Simulation summary

DFT (r2SCAN) gives the Ni2VAl (2 1 1) surface in Fm-3m (NM calculation) an E_surf of 2.4 J m-2.
DFT (r2SCAN) predicts that Zr5CoSb3 in P6_3/mcm has a heat of formation of -0.7 eV atom⁻¹.
DFT (r2SCAN) predicts that Ta2CoSi2 in C2/m has a magnetization M of 0.0 μB/atom.
r2SCAN+rVV10 gives Rh3P2 in P-4m2 an intermediate principal plasma energy normalized to the largest of 0.86, an α_sol (flat surface) of 49 %, a luminous transmittance in daylight (10 nm film) of 21 %, a −ε1/ε2 at 633 nm of 0.00, a reflectance R at λ = 633 nm of 48 % and a variation of reflectance R with polarisation at 633 nm of 6 points.
DFT (PBEsol) predicts that HfBe2 in P6/mmm has a modulus of rigidity (G) of 108 GPa and a modulus of elasticity of 254 GPa.
DFT (r2SCAN) predicts that chalcopyrite CdSnP2 in I-42d has an ε∞ (r2SCAN) of 10.58. As measured, CdSnP2 (I-42d) has an electronic permittivity of 10 (chalcopyrite).
DFT (r2SCAN) predicts that the cubic double perovskite Ba2ScTaO6 (2 1 0) surface has an E_surf of 1.4 J m-2.
derived from AMSET without the carriers' screening of phonons (r2SCAN's bands fitted to HSE06's, with spin-orbit coupling), and from the phonons' Boltzmann equation (r2SCAN+rVV10) predicts that HgZnSeS in R3m has a peak n-type ZT at 600 K with the lattice thermal conductivity scaled from 300 K of 0.26.
DFT (r2SCAN) predicts that Th2Fe17 in R-3m has a heat of formation of 0.0 eV atom⁻¹.
Meep, on r2SCAN with the gap of HSE06 gives alpha-bismuth triborate in C2 a zone efficiency of a planar lens at 365 nm of 42 %.
DFT (r2SCAN) gives La(CN2)Cl in P21/m a κph,a (300 K, r2SCAN BTE) of 4.03 W m-1 K-1, a κL along b at room temperature (r2SCAN, phonon BTE) of 4.23 W m-1 K-1, a κL along c at room temperature (r2SCAN-BTE) of 2.83 W m-1 K-1, a phonon mean free path at 50% cumulative lattice thermal conductivity at room temperature (BTE, r2SCAN) of 17.5 nm, a κL (avg., isotopically pure, 300 K, r2SCAN-BTE) of 3.70 W m-1 K-1 and a four-phonon contribution to the total scattering rate of heat-carrying phonons at room temperature (BTE, r2SCAN) of 6.6 %.
derived from HSE06, and from the Bethe-Salpeter equation (on r2SCAN's bands, from G0W0's gap), with any spin-orbit correction predicts that praseodymium oxysulfide in P-3m1 has an E_opt (lowest bright exciton, with any SOC correction) of 4.58 eV.
DFT (r2SCAN) gives α-diplatinum silicide a √⟨v_F²⟩ of 11.57 10⁵ m/s, an a-axis plasma frequency of 6.20 eV, a plasma frequency along the b axis of 6.20 eV and an unscreened plasma frequency along c of 9.18 eV.
DFT (r2SCAN) predicts that Mn2BeB2 in Cmmm has a maximum local magnetic moment of 2.07 μB, a magnetization of 0.00 T, a modulus of the electron spin polarization P(EF) of 0.00 % and a min(E_non-FM) − EFM of -76 meV per magnetic atom.
the learned potential PET-OMATPES (at r2SCAN's structures) predicts that Fe9Co7 in Pm-3m has an E_f (MLIP) of -0.201 eV atom⁻¹, an energy above the convex hull of other compositions from a machine-learning potential of -1 meV/atom and a MLIP pressure at the DFT cell of 0.6 GPa.
DFT (r2SCAN) predicts that Zr5O2 in C2/c has a modulus of rigidity (G) of 79 GPa and a modulus of elasticity of 201 GPa.
linear response in r2SCAN gives TmNiSi2 in Cmcm a dimensionless e-ph coupling constant of 0.39.
r2SCAN with independent particles and HSE06's gap, where absorption reaches 1 per μm gives calcium azide in Fddd (remark: 0.54 eV above the gap) a photon energy at which the absorption coefficient reaches 1 μm⁻¹ of 5.31 eV.
DFT (r2SCAN) gives Ca2ScSbO6 in P21/c a magnetization M of 0.0 μB/atom.
r2SCANh, of the electrons alone, at long wavelengths gives barium digermanate in Cmce a linear birefringence of 0.079 and an index of refraction (n) of 1.902.
DD-RSH-CAM with spin-orbit coupling predicts that fersmite (calcium metaniobate) has a calculated Eg of 6.6 eV.
DFT (r2SCAN) predicts that ZnCr2Te4 in Fd-3m has a maximum local magnetic moment of 3.14 μB, a magnetization of 0.38 T, a modulus of the electron spin polarization P(EF) of 71 % and a min(E_non-FM) − EFM of 11 meV per magnetic atom.
DFT (r2SCAN) predicts that the indium tellurate (11-21) surface in P321 (remark: may be polar) has an E_surf of 1.3 J m-2.
PBEsol, with HSE06's band energies predicts that AgGaAl2As2Te2 in P-4m2 (carriers: electrons) has a best-axis electron mobility from a full-matrix-element calculation of 2100 cm²/(V s), an ab-plane electron mobility μe for tetragonal, trigonal or hexagonal symmetry of 2100 cm²/(V s), an electron mobility μn parallel to c (tetragonal, trigonal or hexagonal symmetry) of 1600 cm²/(V s), an electron weighted mobility μw of 96 cm²/(V s), an electron momentum relaxation time of 160 fs and an n-type Seebeck coefficient magnitude predicted by that model for 10¹⁸ carriers/cm³ of 210 μV/K.
hybrid DFT (HSE06) predicts that CaY2O4 in Cmce has a magnetization M of 0.0 μB/atom.
r2SCAN+U with independent particles and r2SCAN+U's gap gives cupromolybdite (Cu3Mo2O9) a spread in the absorption edge across light polarizations of 0.08 eV, an ε∞ (IPA) of 4.77 and an optical absorption coefficient α at 589 nm of 0.00 per μm.
hybrid DFT (HSE06) gives Y4Ti3SnO14 in R-3m a heat of formation of -3.3 eV atom⁻¹.
BSE on r2SCAN gives Be2PN3 in Cmc2_1 a P K-edge XLD of 0.86 Mb and an E_CBM − E_peak for the first P K-edge XANES peak (BSE) of 1.6 eV.
HSEsol gives spinel zinc ferrite a heat of formation of -1.7 eV atom⁻¹. When it is measured, the formation enthalpy is -1169.4 kJ/mol.
Boltzmann equation in PET-OMat, on a structure that the potential relaxed and DFT didn't predicts that alpha-MnMoO4-type chromium vanadate (temperature: 300) (remark: without scattering by spins) has a bb component of the lattice thermal conductivity tensor at room temperature (BTE with MLIP force constants) of 6.97 W m-1 K-1 and a κL along c at room temperature (MLIP-BTE) of 7.84 W m-1 K-1.
hybrid DFT (HSE06) predicts that GdBiV2O8 in I-4m2 has a calculated Eg of 4.2 eV. In the lab, GdBiV2O8 (alloy, I41/amd) shows a band gap of 2.6 eV (diffuse reflectance).
DFT (r2SCAN) gives LuMn4Al8 in I4/mmm a cell volume per atom of 15 Å³ per atom.